Simulation summary

formula; symmetry; theory; remark; result; experimental value
InSiI5; Cmme; r²SCAN+rVV10; -; cell volume per atom 46 A^3/atom; -
Ni2 O5 Sr1; No. 15; r²SCAN+rVV10; -; cell volume per atom 12 A^3/atom; -
La2 Mg1 O4; No. 64; derived from the RPA on the volume (on PBEsol's orbitals); -; theoretical density from the RPA equilibrium volume 6.35 g/cm³; -
Cs2ZnFeO4; I-4; r²SCAN+U; -; formation energy from the elements -1.6 eV atom⁻¹; -
As2 Br1 Hg2 P1; No. 15; DD-RSH-CAM with spin-orbit coupling; -; theoretical band gap E_g 1.5 eV; -
Cu1 Li3 Nb1 O5; No. 2; r2SCAN; the magnetic order is undecided; magnetic moment per atom 0.0 μB/atom; -
Fe1 Lu1 O3; No. 63; r²SCAN+U; -; cell volume per atom 11 A^3/atom; Fe1 Lu1 O3 (Pnma): volume 10.94 Å³/atom (diffraction)
B1 C1 P1 Si1; No. 160; PBE; -; "D_calc 3.05 g/cm³; decomposition energy ΔE_d (compound minus competing phases) 42 meV/atom; cohesive energy of the solid 5.81 eV atom⁻¹; DOS(E_F) 0.05 per eV per atom"; -
Heusler Rh2MnGe; Fm-3m; PBE; -; magnetic moment per atom 1.2 μB/atom; saturation moment per atom 1.07 μB (L2_1)
Ba1 Cu2 O4; No. 69; r2SCAN; -; "D_calc 4.98 g/cm³; decomposition energy ΔE_d (compound minus competing phases) -64 meV/atom; cohesive energy of the solid 4.47 eV atom⁻¹"; -
Mn1 Pd3; No. 194; PBE; -; cell volume per atom 15 A^3/atom; Mn1 Pd3 (I4/mmm): volume 14.83 Å³/atom (diffraction)
Cs3 K1 O2; No. 166; r2SCAN; -; magnetic moment per atom 0.0 μB/atom; -
Ba1 Mn1 S6; No. 148; r2SCAN; -; magnetic moment per atom 0.0 μB/atom; -
F3 Ni1; No. 225; r²SCAN+U; -; magnetic moment per atom 0.2 μB/atom; -
Cr1 Sb1 Sr1; No. 129; r²SCAN+rVV10; -; "D_calc 5.32 g/cm³; decomposition energy ΔE_d (compound minus competing phases) 79 meV/atom; cohesive energy of the solid 3.52 eV atom⁻¹"; -
CsRbAt2; R-3m; r2SCAN; -; formation energy from the elements -1.6 eV atom⁻¹; -
Eu3 N1 Sn1; No. 221; r2SCAN; -; theoretical band gap E_g 0.0 eV; -
Al2 Cr1; No. 139; r2SCAN; -; "largest site-resolved magnetic moment 2.25 μB; magnetization 0.00 T; abs(P(E_F)) 0.0 %; E(lowest non-FM order) − E(FM) -60 meV per magnetic atom"; -
B2 Ir5 Sc2 Ti1; No. 127; r2SCAN; -; cell volume per atom 14 A^3/atom; -
NiAs-type AlAs; No. 194; r2SCAN; -; "D_calc 4.68 g/cm³; decomposition energy ΔE_d (compound minus competing phases) 318 meV/atom; cohesive energy of the solid 3.54 eV atom⁻¹; DOS(E_F) 0.14 per eV per atom"; AlAs (zincblende, F-43m): density 3.76 g/cm³, cohesive energy 774 kJ/mol (heat of atomization at 298 K, from thermochemical data)
C1 N3 Ta4; No. 160; r2SCAN; -; "D_calc 14.83 g/cm³; decomposition energy ΔE_d (compound minus competing phases) 106 meV/atom; cohesive energy of the solid 7.81 eV atom⁻¹; DOS(E_F) 0.29 per eV per atom"; -
Co1 O4 Ru1; No. 109; r²SCAN+U; -; formation energy from the elements -1.1 eV atom⁻¹; -
Ag1 F5 Ni1 Rb2; No. 123; r²SCAN+U; -; theoretical smallest valence-to-conduction band separation at the same k-point 2.36 eV; -
K1 Na4; No. 139; PBE; -; magnetic moment per atom 0.0 μB/atom; -